Calculated properties

| Compound | Space group | Case | lab value | Theory | Theoretical minimum direct band gap [eV] |
|---|---|---|---|---|---|
| zinc blende ZnSe | - | at 1 GPa | ZnSe (sphalerite, F-43m) at ambient pressure: band gap = 2.58 eV (at Γ) | HSE06@PBE | 2.443 |
| CdMg2S3 | I-4m2, No. 119 | - | - | PBE0@PBE | 4.187 |
| wurtzite BeTe | P63mc | - | BeTe (F-43m): smallest direct gap = 4.2 eV | PBEsol | 2.738 |
| AlBNP | P3m1, No. 156 | +1% uniaxial strain parallel to [11-20] | - | GW (G₀W₀@PBE) | 2.294 |
| cubic Li2S | - | - | - | SCAN | 4.932 |
| diamond cubic Si | Fd-3m, No. 227 | at 1.5 GPa | Si (Fd-3m) at ambient pressure: smallest direct gap = 3.37 eV (0 K, at Gamma point) | HSE06 | 3.328 |
| wurtzite ZnS | P63mc, No. 186 | - | band gap = 3.91 eV (2H, 2 K, gap at Gamma) | PBEsol | 2.163 |
| rock-salt CsF | Fm-3m | at 4 GPa | - | GW (G₀W₀@PBE) | 8.299 |
| MgZnSSe | P3m1, No. 156 | at 6 GPa | - | HSE06@PBE | 3.009 |
| zinc blende InP | F-43m, No. 216 | - | band gap = 1.34 eV (zinc blende, 300 K) | PBEsol+D3(BJ) | 0.621 |
| rock salt MgSe | Fm-3m, No. 225 | - | MgSe (zinc blende, F-43m): band gap = 4.05 eV (300 K) | GW (G₀W₀@LDA) | 3.590 |
| w-BN | - | strained +0.75% in shear between [11-20] and [0001] | BN (hexagonal (layered), P63/mmc): smallest direct gap = 6.42 eV (film, 300 K, photocurrent excitation spectroscopy) | AM05 | 8.310 |